Simulation summary

* Ti2Si3C5 in R3m, +1.2% biaxial strain in the (0001) plane: DFT-PBEsol electron effective mass m* 0.71 mₑ
* rock-salt TiN in Fm-3m, -1% uniaxial strain along [110]: DFT-PBEsol ρ<sub>calc</sub> 5.557 g cm⁻³, mean nearest-neighbor separation 2.095 Å, shortest N–neighbor distance in the first coordination shell 2.095 Å, distance from nitrogen to the furthest atom in its first coordination sphere 2.106 Å, strain averaged over the two transverse directions 0.248 % [observed: unstrained TiN (Fm-3m): density = 5.43 g/cm³ (theoretical (fully dense) value)]
* rhombohedral CoZnO<sub>3</sub> in No. 148, uniaxial strain ∥ [0001]: +1%, transverse dimensions constant: DFT-PBEsol mean nearest-neighbor separation 1.880 Å, shortest O–neighbor distance in the first coordination shell 1.857 Å, distance from oxygen to the furthest atom in its first coordination sphere 1.973 Å
* monoclinic HfZr<sub>2</sub>CN<sub>2</sub> in No. 5, +1.2% strain applied along the [010] axis: PET-OMat-S (machine-learned potential) volume per atom 12.4 Å³ per atom
* hexagonal WReS<sub>2</sub>Te<sub>2</sub> in No. 187: DFT (LDA) DOS near E<sub>F</sub> (about ±0.2 eV) 0.382 states/eV per atom
* rhombohedral GaAlSb<sub>2</sub> in No. 160: DFT-PBEsol wavenumber of the lowest-lying optical phonon at the Brillouin zone centre (negative if imaginary) 44.87 1/cm
* Ca2AuN in Fm-3m: LAK volume per atom 19.5 Å³ per atom [observed: Ca2AuN (Cmcm): volume = 19.89 Å³/atom (diffraction)]
* cubic trizinc diantimonide in No. 224: PET-MAD-S 1.6 (machine-learned potential) volume per atom 24.8 Å³ per atom
* wurtzite cadmium(II) telluride: DFT-PBE C<sub>33</sub> 62.27 GPa, C<sub>44</sub> 10.89 GPa, polycrystalline Poisson's ratio ν (Hill average) 0.335, isotropic aggregate V<sub>P</sub> 3.081 km s⁻¹, transverse sound velocity v<sub>t</sub> of the polycrystalline aggregate 1.534 km s⁻¹, θ<sub>D</sub> from the mean sound velocity 154.8 K [observed: CdTe (phase not stated): Debye temperature = 158 K (bulk value); CdTe (zincblende, F-43m): Poisson's ratio = 0.41, longitudinal speed of sound = 3.35 km/s, transverse speed of sound = 1.7 km/s (300 K)]
* NiN6H12O4 in C2/m, +1.2% uniaxial strain along [010]: rev-vdW-DF2 net spin moment 0.09 μB per atom
* orthorhombic GeSi<sub>3</sub> in No. 42: DFT-PBEsol distance from germanium to the furthest atom in its first coordination sphere 2.434 Å
* B2 rubidium chloride, +3.6% strain applied along the [110] axis: SevenNet-l3i5 (machine-learned potential) (remark: without LO-TO splitting) highest Γ-point phonon frequency 98 1/cm [observed: RbCl (Fm-3m): highest zone-centre phonon = 118 cm⁻¹ (film, far-infrared transmission)]
* hexagonal TiReSe<sub>4</sub> in No. 187, 2 GPa: MS2 DOS near E<sub>F</sub> (about ±0.2 eV) 0.664 states/eV per atom, spin polarization near the Fermi level 10.69 %, maximum atom-resolved spin moment 0.316 μ_B
* rock-salt HfN in Fm-3m: WC DOS near E<sub>F</sub> (about ±0.2 eV) 0.306 states/eV per atom, mean Fermi velocity ⟨v<sub>F</sub>⟩ 10.83 10⁵ m/s
* monoclinic CdPbO<sub>2</sub> in No. 11: PBE+D3(BJ) ΔE<sub>f</sub> -0.94 eV per atom
* cubic trilithium bismuthide, uniaxial strain ∥ [111]: -2.25%, transverse dimensions constant: PBEsol0 calculated band gap E<sub>g</sub> 1.29 eV [observed: unstrained Li3Bi (Fm-3m): band gap = 0.7 eV (thermal gap)]
* trigonal TiCrN in No. 156: DFT-r2SCAN calculated band gap E<sub>g</sub> 0.00 eV
* α-cristobalite-like carbon dioxide: DFT (LDA) electron effective mass m* 0.91 mₑ
* orthorhombic RbCr<sub>3</sub>F<sub>10</sub> in No. 51: PBE+U ΔE<sub>f</sub> -2.95 eV per atom
* orthorhombic aluminum orthotantalate in No. 36, under biaxial strain of +0.75% in the (001) plane: DFT-PBEsol distance from aluminum to the furthest atom in its first coordination sphere 1.924 Å, strain perpendicular to the (001) plane -0.855 %
* cubic V<sub>2</sub>Ru<sub>3</sub>FeGa<sub>2</sub> in No. 224: DFT-PBE volume per atom 13.2 Å³ per atom
* rhombohedral CdZnTe<sub>2</sub> in No. 160: DFT-PBEsol C<sub>33</sub> 81.13 GPa, C<sub>44</sub> 15.76 GPa, polycrystalline Poisson's ratio ν (Hill average) 0.325, isotropic aggregate V<sub>P</sub> 3.441 km s⁻¹, transverse sound velocity v<sub>t</sub> of the polycrystalline aggregate 1.753 km s⁻¹, θ<sub>D</sub> from the mean sound velocity 186.2 K
* wurtzite magnesium monosulfide: DFT-HSE06 calculated band gap E<sub>g</sub> 4.55 eV
* monoclinic BST 50/50 in No. 6, +2.25% strain applied along the [010] axis: DFT-PBEsol (remark: doubtful: the cells may differ in a second way, such as a distortion that only some of them made, so their differences needn't come from the stated change) hole effective mass m<sub>h</sub>* harmonically averaged over directions 1.157 mₑ, strain energy 4.629 meV atom⁻¹, uniaxial stress σ (positive in tension) 5.354 GPa
* tetragonal Ti<sub>4</sub>Co<sub>5</sub>Ni in No. 123, +2.4% strain applied along the [100] axis: PET-OMat-S (machine-learned potential) volume per atom 12.7 Å³ per atom
* AgCuO4 in Imma, +2% uniaxial strain along [010]: MACE-MPA-0 (machine-learned potential) volume per atom 14.4 Å³ per atom
* monoclinic Sc<sub>5</sub>Al<sub>2</sub>N<sub>7</sub> in No. 12: LAK calculated band gap E<sub>g</sub> 1.01 eV
* orthorhombic AuCu<sub>2</sub>Sn in No. 59: PET-OMat-S (machine-learned potential) ΔE<sub>f</sub> -0.04 eV per atom
* hexagonal boron monoarsenide in No. 194: PW91 volume per atom 12.7 Å³ per atom [observed: BAs (F-43m): volume = 13.63 Å³/atom (diffraction)]
* monoclinic GeSi<sub>5</sub>C<sub>5</sub>Sn in No. 8: HSEsol calculated direct band gap 0.430 eV
* hcp elemental iron, +3% strain applied along the [11-20] axis: DFT-PBE (remark: doubtful) volume per atom 10.3 Å³ per atom [observed: unstrained Fe (Im-3m): volume = 11.73 Å³/atom (diffraction)]
* hexagonal K<sub>6</sub>ZnTe<sub>4</sub> in No. 186, under biaxial strain of -1% in the (0001) plane: DFT-PBE strain perpendicular to the (0001) plane 1.046 %